trigonal RbLiTeI6 (P312) by PBEsol+D3 (remark: doubtful: it relaxed to a cell whose proportions differ from the given one's by over 8%; without LO-TO splitting) -> highest zone-center phonon 283 cm⁻¹
rhombohedral Na3WO3F3 (R3), +2.4% uniaxial strain along [0001] by r2SCAN+D3(BJ)-ATM -> volume 13.2 Å³ per atom
cubic V6RuPd intermetallic (Pm-3) by DFT-r2SCAN -> phonon-limited resistivity at 300 K 26.8 μΩ cm
triclinic SrGaB2S3O3 (P1) by DFT-HSE06 -> calculated band gap 0.00 eV
NaLiBe2Sb2 (P-3m1), +3.6% uniaxial strain along [11-20], other dimensions held by DFT-HSE06 -> calculated band gap 1.28 eV
tetragonal RbBa2SbO (P4/mmm) by rSCAN -> calculated band gap 0.41 eV
Au2Cu3 (R-3m) by DFT (LDA) -> density of states within about 0.2 eV of the Fermi level 0.286 states/eV per atom
orthorhombic BaPtAu4 intermetallic (Cmmm), at 1 GPa by DFT-PBEsol -> lowest optical phonon at the zone centre (negative if imaginary) 49.59 cm⁻¹
half-Heusler YPtSb by DFT-PBEsol -> volume 23.2 Å³ per atom; vs experimental value: volume = 23.05 Å³/atom (diffraction)
monoclinic Ba3Sr3As2PBr3 (Cm), +1.2% biaxial strain in the (010) plane by DFT-r2SCAN -> energy relative to the unstrained cell 1.754 meV/atom, mean in-plane stress, positive in tension 0.646 GPa
tetragonal Na2GeMoN4 (I-4), +0.8% uniaxial strain along [001] by optB88-vdW -> calculated smallest direct gap 1.858 eV
orthorhombic InBiO4 (indium bismuth oxide) (Cmmm), +1.5% biaxial strain in the (001) plane by DFT-PBEsol (remark: without LO-TO splitting) -> highest zone-center phonon 632 cm⁻¹
tetragonal SrPdZn3 intermetallic (I4mm) by DFT-r2SCAN -> resistivity times mean free path, ρλ (along c) 18.60 10⁻¹⁶ Ω m²
rhombohedral ordered In0.4Al0.6Sb (R3m) by DFT-r2SCAN -> lowest optical phonon at the zone centre (negative if imaginary) 29.31 cm⁻¹, mean lattice thermal conductivity at 300 K 16.32 W/(m K), lattice thermal conductivity across the c axis at 300 K 19.24 W/(m K), mean lattice thermal conductivity at 300 K with a single isotope of each element 16.57 W/(m K)
monoclinic MgZnHfTiN4 (P2/m), +1.2% biaxial strain in the (001) plane by TPSS -> calculated smallest direct gap 0.906 eV
cubic WS3 (tungsten sulfide) (Im-3) by DFT-PBEsol (remark: without LO-TO splitting) -> highest zone-center phonon 461 cm⁻¹
rhombohedral Sc2SSe2 (R-3m) by DFT (LDA) -> electron effective mass 0.43 electron masses
cubic RuRhGaGe (ruthenium rhodium gallium germanide) (F-43m), on the lattice of RuCoGaGe by OFR2 -> density of states within about 0.2 eV of the Fermi level 0.256 states/eV per atom, mean Fermi velocity 4.002 10⁵ m/s
cubic NbIrPb intermetallic (F-43m) by DFT-PBEsol -> Poisson's ratio (Hill average) 0.349, longitudinal speed of sound in a polycrystal 4.360 km/s, transverse speed of sound in a polycrystal 2.098 km/s, elastic Debye temperature 257.1 K
Ag2CuAl6 (P-3m1) by DFT-PBEsol -> calculated band gap 0.00 eV
chalcopyrite MgSiP2 (I-42d), at 1.5 GPa by DFT-r2SCAN -> lattice constant a 5.690 Å, lattice constant c 10.08 Å, density 2.327 g/cm³, mean distance to the nearest neighbour 2.310 Å, shortest distance from Mg to its first shell of neighbours 2.525 Å, longest distance from Mg to its first shell of neighbours 2.525 Å; vs experimental value: MgSiP2 (I-42d) at ambient pressure: a = 5.721, c = 10.095 Å (diffraction); MgSiP2 (chalcopyrite, I-42d) at ambient pressure: density = 2.296 g/cm³ (X-ray)
cubic MgTiIrAl intermetallic (F-43m), +2.4% biaxial strain in the (001) plane, other dimensions held by MACE-MPA-0 (machine-learned potential) -> energy relative to the unstrained cell 17.81 meV/atom, mean in-plane stress, positive in tension 7.305 GPa
NiPd4Bi (C2/m) by LDA (VWN) -> density of states within about 0.4 eV of the Fermi level 1.020 states/eV per atom
trigonal SrGaPO (P3m1), on the lattice of BaGaPO by B1WC -> calculated band gap 2.28 eV